[SevenNet-0 (machine-learned potential)] Ge7 Ni7 Pt1 Si1 in Cm, no. 8, ε_biax = -0.8% in the (001) plane: volume = 13.8 Å³/atom
[DFT-PBEsol] Cd1 Ge1 I4, isolated sheet: formation energy = -0.66 eV/atom
[DFT-PBE] MnZrO3 in R-3, +1.6% uniaxial strain along [1-100], other dimensions held: computed smallest direct gap = 2.194 eV
[DFT-PBE] lead zirconium titanium oxide (Pb2ZrTiO6) in Pmm2, no. 25, input geometry: Pmm2, No. 25 (remark: doubtful: it includes the strain energy of another functional's geometry): formation energy = -2.37 eV/atom
[DFT-PBEsol] CdZnPt2F12 in P-1: formation energy = -1.78 eV/atom
[WC] cubic perovskite CsSnBr3, +1% uniaxial strain parallel to [110]: hole mass (harmonic mean over directions) = 0.062 m_e
[PET-MAD-S 1.6 (machine-learned potential)] HfZrC2 in P4/mmm: bulk modulus = 208 GPa
[PBE+D3(BJ)] Ge1 Te1 Zr1 in P4/nmm, no. 129, +1.2% uniaxial strain parallel to [001] (remark: without LO-TO splitting): highest zone-center phonon = 241 cm-1
[PBE0@PBE] strontium calcium platinum oxide (SrCaPt3O8) in R3m, no. 160: computed smallest direct gap = 3.361 eV
[PET-OMat-S (machine-learned potential)] TiTa8AlC6 in P-6m2: elastic constant C44 = 93.81 GPa, Poisson's ratio (Hill average) = 0.284, longitudinal speed of sound in a polycrystal = 5.466 km/s, transverse speed of sound in a polycrystal = 3.002 km/s, elastic Debye temperature = 423.0 K
[PET-MAD-S 1.6 (machine-learned potential)] wurtzite ZnTe: shear modulus (Hill average) = 24.05 GPa, Young's modulus (Hill average) = 61.63 GPa, elastic constant C11 = 81.39 GPa, elastic constant C12 = 33.20 GPa, elastic constant C13 = 24.53 GPa, elastic constant C33 = 95.07 GPa [expt.: ZnTe (F-43m): shear modulus = 23.5 GPa, Young's modulus = 61.1 GPa]
[DFT-PBE] monoclinic AlNbO4 in C2/m, +3% biaxial strain in the (100) plane: longest distance from Al to its first shell of neighbours = 2.030 Å, strain normal to the (100) plane = -2.383 %
[DFT-PBE] As1 Ga1 P2 Se6 in P2_1, no. 4: hole mass (harmonic mean over directions) = 0.642 m_e
[DFT-PBEsol] Al2Cu intermetallic in P-3m1, no. 164, uniaxial ε_[1-100] = +1.5%, ε_⊥ = 0: computed band gap = 0.00 eV [expt.: unstrained Al2Cu (Al2Cu type, I4/mcm): band gap = 0 eV (a metal, no gap)]
[DFT-PBE] B11 TiCu: volume = 14.5 Å³/atom [expt.: volume = 14.22 Å³/atom (diffraction)]
[MACE-MPA-0 (machine-learned potential)] cubic BaZrO3 in Pm-3m, no. 221, R3m before relaxation: Poisson's ratio (Hill average) = 0.260, longitudinal speed of sound in a polycrystal = 6.654 km/s, transverse speed of sound in a polycrystal = 3.789 km/s, elastic Debye temperature = 503.7 K [expt.: Poisson's ratio = 0.237 (polycrystal, 96% dense, 298 K), Debye temperature = 544 K (from elastic constants, ultrasonic pulse echo)]
[SevenNet-l3i5 (machine-learned potential)] As3 Ga2 In2 Sb1 in R3m, no. 160: shear modulus (Hill average) = 19.89 GPa, Young's modulus (Hill average) = 52.25 GPa, elastic constant C11 = 72.93 GPa, elastic constant C12 = 31.49 GPa, elastic constant C13 = 31.49 GPa, elastic constant C33 = 87.14 GPa
[PW91] Ge2 Ru6 Si1 in P-6, no. 174, ε_biax = +1% in the (0001) plane: volume = 14.5 Å³/atom
[DFT-PBE] tantalum niobium nitride (TaNb2N3) in P2_1/m, no. 11, -1% uniaxial strain parallel to [001]: computed band gap = 0.00 eV
[DFT (r2SCAN)] B1 RbBr: computed smallest direct gap = 4.892 eV [expt.: band gap = 7.2 eV (NaCl structure)]
[RPBE] Ag3Cu9Sn4 intermetallic in Pm, no. 6, +1.5% uniaxial strain parallel to [001]: volume = 16.7 Å³/atom
[vdW-DF2] aluminum indium nitride (AlInN2) in Cm, no. 8: computed band gap = 1.48 eV [expt.: Al0.5In0.5N (alloy, wurtzite, P63mc): optical gap = 2.56 eV (film, sputtered on sapphire, degenerate n-type 10^20-10^21 cm-3, Burstein-Moss shifted)]
[HSE06@PBE] demicheleite-(Cl) (BiSCl), uniaxial ε_[010] = -4.5%, ε_⊥ = 0: computed smallest direct gap = 2.619 eV [expt.: unstrained BiSCl (SbSI type, Pnma): band gap = 1.89 eV]
[MEAM (force field)] MnCoNi6 intermetallic in C2/m, no. 12, ε_biax = -0.5% in the (001) plane: energy relative to the unstrained cell = 0.504 meV/atom, mean in-plane stress, positive in tension = -1.456 GPa